DFT results

With LDA, we obtain for NiAs-type CuSn a cell volume per atom of 17.8 Å^3/atom. As measured, it has a volume of 19.33 Å³/atom (diffraction).